TaNbN2 (space group P-6) by r2SCAN+SOC -> volume 11.4 Å³ per atom
A15 V3Ge, uniaxial [110] strain of -2.4% by PBEsol -> volume 13.0 Å³ per atom; vs experiment: unstrained V3Ge (Pm-3n): volume = 13.65 Å³/atom (diffraction)
InAl3N2As2 (space group P3m1) by HISS -> lowest optical phonon at the zone centre (negative if imaginary) 55.95 cm⁻¹
Sn2HfSiO6 (space group R3) by HSE06 (remark: doubtful: it includes the strain energy of another functional's geometry) -> formation energy -2.31 eV per atom
ordered In0.5Ga0.5Se (space group Pmn2_1) by LDA -> volume 23.0 Å³ per atom
LaCu2Pt3 (space group Cmmm) by PBEsol -> phonon-limited resistivity at 300 K 17.2 μΩ cm
NiO (space group R-3m) by LDA -> largest spin moment on one atom 1.199 μB; vs experiment: ordered moment = 2 μB (rhombohedral, for Ni, neutron diffraction)
Pd9AlIn2 (space group Immm), (001) in-plane biaxial strain of +2.4%, no out-of-plane cell relaxation by PET-MAD-S 1.6 (machine-learned potential) -> energy relative to the unstrained cell 16.33 meV/atom, mean in-plane stress, positive in tension 6.629 GPa
zinc-blende BeS (space group F-43m), +1% uniaxial strain along [110] by r2SCAN -> density 2.344 g/cm³, mean distance to the nearest neighbour 2.110 Å, shortest distance from Be to its first shell of neighbours 2.110 Å, longest distance from Be to its first shell of neighbours 2.119 Å, mean transverse strain -0.201 %; vs experiment: unstrained BeS (cubic, F-43m): density = 2.36 g/cm³ (298 K)
NbWTiC3 (space group P3m1), on the lattice of NbWSiC3 by BEEF-vdW -> density of states within about 0.2 eV of the Fermi level 0.451 states/eV per atom
AlAsO4 (space group F-43m) by r2SCAN -> lowest optical phonon at the zone centre (negative if imaginary) -113.0 cm⁻¹
Mn2ReFeB4 (space group Pm) by PET-OMat-S (machine-learned potential) -> volume 8.8 Å³ per atom
LaPdInGa2 (space group I-4m2) by r2SCAN+SOC -> volume 21.0 Å³ per atom
TiRhCuPb (space group F-43m) by MACE-MPA-0 (machine-learned potential) -> volume 16.6 Å³ per atom
PdAg3 (space group P6_3/mmc) by PBEsol -> volume 16.1 Å³ per atom
HfSn2O6 (space group P-31m), uniaxial [0001] strain of +1.2% by HSE06 (remark: without LO-TO splitting) -> highest zone-center phonon 729 cm⁻¹
Ge2STe (space group Cm) by PBEsol -> lattice constant a 7.140 Å, lattice constant b 3.980 Å, lattice constant c 6.799 Å, density 5.553 g/cm³, mean distance to the nearest neighbour 2.588 Å, β of the conventional cell 109.3 °
CuAlTe2 (space group I-42d) by PET-OMat-S (machine-learned potential) -> lowest optical phonon at the zone centre (negative if imaginary) 49.81 cm⁻¹
Ba2Cd3Ag (space group R-3m), fixed Ba2Mg3Ag cell by TPSS -> density of states within about 0.2 eV of the Fermi level 0.894 states/eV per atom
NaHS (space group P2_1/m) by HSE06 -> volume 17.3 Å³ per atom
ordered In0.4Ga0.6As (space group I-4m2) by PBEsol -> lowest optical phonon at the zone centre (negative if imaginary) 45.21 cm⁻¹, mean lattice thermal conductivity at 300 K 15.12 W/(m K), lattice thermal conductivity across the c axis at 300 K 17.04 W/(m K), mean lattice thermal conductivity at 300 K with a single isotope of each element 15.21 W/(m K)
YZrP2 (space group R-3m) by PBEsol -> phonon-limited resistivity at 300 K 20.3 μΩ cm
In4Ga2As3Sb3 (space group P3m1), +1% uniaxial strain along [1-100] by r2SCAN -> mean transverse strain -0.250 %
ordered In0.6Al0.4P (space group I-4m2), (001) plane strained biaxially by +2% by rVV10 -> energy relative to the unstrained cell 5.604 meV/atom, mean in-plane stress, positive in tension 1.824 GPa
K2NaIrH6 (space group Fm-3m), (110) plane strained biaxially by -1.6% by OFR2 -> calculated smallest direct gap 2.727 eV
ScGa2AlN4 (space group Cmmm), (010) in-plane biaxial strain of +3%, no out-of-plane cell relaxation by r2SCAN -> energy relative to the unstrained cell 25.39 meV/atom, mean in-plane stress, positive in tension 13.08 GPa
Al2CO (space group R-3m) by vdW-DF -> formation energy -1.42 eV per atom
Ta3Pt2 (space group Fmmm) by r2SCAN -> density of states within about 0.4 eV of the Fermi level 0.722 states/eV per atom, highest zone-centre vibration of the computed cell 176.3 cm⁻¹
CaAg2SiSe4 (space group I222) by MACE-MPA-0 (machine-learned potential) (remark: doubtful: it relaxed to a cell whose proportions differ from the given one's by over 8%) -> formation energy -0.70 eV per atom
CrB4 (space group Immm), (001) plane strained biaxially by -0.8% by vdW-DF3-opt1 -> density of states within about 0.2 eV of the Fermi level 0.099 states/eV per atom, energy relative to the unstrained cell 1.971 meV/atom, mean in-plane stress, positive in tension -5.445 GPa
Mg5Y (space group Cmmm), +1.2% [001]/[100] shear strain by MEAM (force field) -> energy relative to the unstrained cell 0.270 meV/atom, shear stress 0.298 GPa
Ti6GaC (space group R-3) by HSE06 -> density of states within about 0.2 eV of the Fermi level 0.539 states/eV per atom